First-principles data

Formula, Space group, System, Method, Remark, Result, experimental value
Nb₂C, P3̄m1, "Mn_Nb center, 1/18 substitution", PET-OMat-S (machine-learned potential), -, ΔE_sub 1.26 eV, -
CuRhYLa (1 1 0) surface, F4̄3m, 9.9 Å thin film, DFT-r2SCAN, doubtful, N(E) within ~0.2 eV of EF 0.834 states/eV per atom, -
Ga₂In₂STe₃, R3m, "Ga_Te⁰ center (next to 6 Ga), 32-atom supercell, elemental reference states", PET-MAD-S 1.6 (machine-learned potential), -, E_f 0.79 eV, -
MoVSeTe3, C2/m, "sheet, 3 layers", DFT-HSE06, -, theoretical Eg 0.00 eV, -
AlNdH₆ (112̄0) surface, R3̄m, 6.3 Å thin film, HISS, doubtful: this k-mesh is coarse for a metal, E_vac − E_VBM 6.48 eV, -
TiMg₂O₄, Pbam, "vanadium incorporated on the titanium sublattice, 1/4 substitution", r²SCAN+D3(BJ), -, ΔE_sub 2.28 eV, -
Ga6Se5S, -, "neutral Ga vacancy (site 1 of 6) in a sheet, 36-atom cell", DFT-r2SCAN, -, vertical distance between the top and bottom atoms 4.947 angstrom; average nearest-neighbor outward relaxation at the defect site -0.465 angstrom; maximum host-atom displacement 0.818 angstrom, -
Zn₃ScMg (0 0 1) surface, Cmcm, 8.7 Å thin film, WC, -, E_vac − EF 4.21 eV, -
Ni₄Sc₅Mg (1 1 0) surface, P4/mmm, 8.9 Å thin film, HISS, -, N(E) within ~0.2 eV of EF 0.504 states/eV per atom, -
RhCs₂F₄Cl₂, I4/mmm, "Clᵢ⁰ center, cell size N_atoms = 36", r²SCAN+D3(BJ), -, total spin magnetic moment of the cell 3 μ_B; highest spin moment of any atom 0.635 μ_B, -
PdNa₂Cl₆, -, 2D sheet, DFT-HSE06, -, E_vac − E_VBM 8.87 eV, -
SnSe, P2₁/m, "2D sheet, 4-layer", DFT (LDA), "doubtful: the cells may differ in a second way, such as a distortion that only some of them made, so their differences needn't come from the stated change", E_vac − E_VBM 4.49 eV, "SnSe (orthorhombic (GeS-type, Pnma)): ionisation energy = 4.92 eV ((100) face, XPS secondary cut-off)"
Cs2BrClF12, R-3, -, B1WC, doubtful: it includes the strain energy of another functional's geometry, mixing energy relative to CsClF₆ and CsBrF₆ in the R3̄ structure 0.157 meV per atom, -
Zn₂HgS₂Se (112̄0) surface, P3m1, 4.0 Å thin film, DFT-HSE06, -, surface energy γ 0.23 J/m2, -
PtSbAs (0 0 1) surface, P2₁3, 9.3 Å thin film, revTPSS, doubtful: it includes the strain energy of another functional's geometry, surface energy γ 0.99 J/m2, -
AlGaMn₄ (1 0 0) surface, Cmmm, 3.9 Å thin film, DFT-HSE06, -, E_vac − EF 4.47 eV, -
BiAgSrBa (1 1 0) surface, F4̄3m, 8.6 Å thin film, r²SCAN+SOC, -, CBM depth below vacuum 2.76 eV, -
CsHSe, P-1, "neutral Se vacancy, 36-atom cell, from the pure elements", DFT (LDA), doubtful: it includes the strain energy of another functional's geometry, E_f 2.72 eV, -
Nb2Rh3Zn, P4/mmm, "neutral Zn vacancy, 24-atom cell, from the pure elements", DFT-HSE06, doubtful: it includes the strain energy of another functional's geometry, E_f 2.57 eV, -
rhombohedral NbKO₃, R3m, -, SevenNet-0+D3(BJ) (machine-learned potential), -, "VRH shear modulus G 30.17 GPa; E_VRH 83.68 GPa; Poisson's ratio (Voigt–Reuss–Hill average) 0.387; speed of sound (longitudinal, polycrystalline) 6.040 km/s; transverse acoustic velocity vT in polycrystalline form 2.595 km/s; θD^el 368.1 K", -
CaFeCoC2, I-4m2, "(100) surface, 5.1 Å film", DFT-HSE06, doubtful: it includes the strain energy of another functional's geometry, surface energy γ 2.05 J/m2, -
Zn₃HgSe₂Te₂, R3m, "Cd_Zn center (site 2 of 3), 1/12 substitution", MACE-MPA-0 (machine-learned potential), -, ΔE_sub -0.05 eV, -
AuKCl₄, P2₁/c, "Mg_Au center (site 1 of 2), 1/4 substitution", DFT (LDA), -, total spin magnetic moment of the cell 1.002 μ_B; highest spin moment of any atom 0.345 μ_B, -
In₂Au₃Ag₃, C2, -, DFT-PBEsol, -, mixing energy relative to Ag₃In and Au₃In in the I4/mmm structure -33.20 meV per atom, -
ScYCSe (112̄0) surface, P6₃mc, 5.4 Å thin film, DFT-PBEsol, -, surface energy γ 1.57 J/m2, -
BiSeBr, P3m1, "2D sheet, 2-layer", r²SCAN+D3(BJ), -, average electron effective mass 0.28 m_0, -
Sn₅SiGe₆, P1, "Bi_Sn center (next to 3 Ge and 1 Sn), 1/10 substitution", PET-MAD-S 1.6 (machine-learned potential), -, ΔE_sub 0.63 eV, -
ZrHfSSe₃, P3̄m1, "Sc_Hf center, 1/8 substitution", r²SCAN+D3(BJ), -, ΔE_sub 0.25 eV, -
CaF₂, Fm3̄m, "Cu_Ca center, 1/16 substitution", DFT-HSE06, "doubtful: the run may have ended in a false, metastable or unconverged electronic or spin state", theoretical widest DOS gap near the Fermi level EF 5.766 eV; theoretical HOMO-LUMO energy gap ΔEHL 1.863 eV, undoped CaF2 (Fm-3m): band gap = 12.0 eV
KEuPdO3, C2/m, -, SevenNet-0 (machine-learned potential), -, atomic volume 16.0 Å3/atom, "volume = 15.13 Å³/atom (294 K, diffraction)"
GaIn₃P₂Sb₂ (112̄0) surface, R3m, 10.8 Å thin film, DFT-PBEsol, -, surface energy γ 0.51 J/m2, -
NiCo₇Ti, Imm2, -, DFT-PBEsol, -, total magnetic moment per atom 1.05 μB/atom, -